DFT results

DFT-PBEsol run on tetragonal BaTiO3 (P4mm), +0.75% isotropic strain within the (100) plane finished: lattice parameter c = 4.067 Å, mass density = 6.059 g/cm³, mean nearest-neighbor separation = 2.087 Å, shortest O–X distance (X in the first shell) = 1.841 Å, longest O–X distance (X = first-shell neighbor) = 1.999 Å, strain component in the direction normal to (100) = -0.491 % [lab value: unstrained BaTiO3 (P4mm): density = 6.017 g/cm³; unstrained BaTiO3 (tetragonal, P4mm): a = 3.992, c = 4.036 Å (bulk)]
PET-OMAD-S (machine-learned potential) run on rock-salt ZrC finished: volume per atom = 12.7 Å3/atom [lab value: volume = 12.98 Å³/atom (298 K, diffraction)]
DFT-PBE run on ordered Mg0.5Zn0.5O (P3m1) (remark: doubtful) finished: hole effective mass (harmonic mean over directions) = 0.764 mₑ
DFT-PBEsol run on ordered Ge0.75Si0.25O2 (C2/m), -2.4% [001] uniaxial strain finished: conduction-band effective mass = 0.28 mₑ
DFT-PBE run on CrFeO3 (R-3), -1.2% uniaxial strain along [0001] finished: lattice constant a = 5.046 Å, lattice parameter c = 13.56 Å, mass density = 5.193 g/cm³, mean nearest-neighbor separation = 1.940 Å, shortest O–X distance (X in the first shell) = 1.937 Å, longest O–X distance (X = first-shell neighbor) = 2.230 Å [lab value: unstrained CrFeO3 (R-3c): density = 5 g/cm³]
DFT-PBE run on marcasite-type RuSb2 (Pnnm), +1.5% (100) biaxial strain, out-of-plane dimension fixed finished: frequency of the lowest Γ-point optical mode (negative values denote imaginary frequencies) = 84.97 1/cm
PBE+D3(BJ) run on Sb3B5N8 (P3m1), at the lattice parameters of Al3B5N8 finished: electronic density of states near the Fermi level (within about 0.4 eV) = 0.141 states/eV per atom
MACE-MPA-0 (machine-learned potential) run on ordered Pt3Ga0.5Al0.5 (P4/mmm), at 1.5 GPa finished: volume per atom = 15.1 Å3/atom
r2SCAN+rVV10 run on Sn3SSeTe (P3m1) finished: elastic stiffness constant C33 = 39.00 GPa, elastic stiffness constant C44 = 20.27 GPa, Poisson's ratio (Voigt–Reuss–Hill average) = 0.301, polycrystalline P-wave velocity = 3.236 km/s, aggregate shear-wave velocity V_S = 1.727 km/s, Debye temperature (elastic) = 190.0 K
DFT-PBE run on ordered Zr0.75Ti0.25Se2 (I-42m) (remark: doubtful: the gap is so narrow that the bands may be inverted) finished: hole effective mass (harmonic mean over directions) = 0.309 mₑ
DFT (LDA) run on SbNbS4 (P3m1) finished: electronic density of states near the Fermi level (within about 0.2 eV) = 0.610 states/eV per atom
DFT-r2SCAN run on ordered Ge0.125Si0.875 (R3m) finished: frequency of the lowest Γ-point optical mode (negative values denote imaginary frequencies) = 82.56 1/cm